Computed values

r²SCAN predicts that La3CoBi in R-3m has a volume of 30.1 Å³ per atom.
GGA-PBEsol predicts that a neutral He interstitial in RuAgO4 in C2/c (24-atom cell) has a largest shift of a host atom of 0.236 Å.
HSE predicts that LaPtIn3 in I4mm, tetragonal has a density of states within about 0.4 eV of the Fermi level of 0.382 states/eV per atom.
BEEF-vdW gives NbSn4S6Se4 in P3m1, trigonal a density of states within about 0.4 eV of the Fermi level of 0.191 states/eV per atom.
r²SCAN gives a neutral vacancy on the rhodium sublattice in Rh4ZnGe2 in P4/mmm, tetragonal (supercell size: 28 atoms) a density of states within about 0.4 eV of the Fermi level of 0.347 states/eV per atom.
r²SCAN predicts that a neutral Se-on-Cu antisite in CsCuZnSe2 in Cmme (30-atom cell) has a net spin moment of the cell of 1 μB and a largest spin moment on one atom of 0.213 μB.
GGA-PBEsol gives BaZnOS in P3m1 a computed widest gap near the Fermi level of 2.154 eV and a computed gap between filled and empty levels of 2.154 eV. As measured, BaZnOS (Cmcm) has a band gap of 3.9 eV (powder, diffuse reflectance).
r²SCAN gives a neutral Cu-on-Cd antisite (site 1 of 2) in CuCd2InSe4 in Cm (32-atom cell) a mean outward shift of the defect site's first shell of neighbours of -0.194 Å and a largest shift of a host atom of 0.206 Å.
r²SCAN gives the BaPd2GeAs (100) surface in I4/mmm, tetragonal (8.8 Å thick) a work function of 3.59 eV.
r²SCAN+D3(BJ)+SOC gives Cu substituting for Ir (site 2 of 5) in Ru9Ir5 in P3m1 (6.67% Cu) a density of states within about 0.4 eV of the Fermi level of 0.862 states/eV per atom.
GGA-PBEsol predicts that lead on the tin site in Sr3Ru4Sn4 in I-43m, cubic (doped with 25% lead) has a density of states within about 0.4 eV of the Fermi level of 0.710 states/eV per atom.
HISS gives HfAuIn in P-6m2, hexagonal (remark: doubtful) a density of states within about 0.4 eV of the Fermi level of 0.345 states/eV per atom.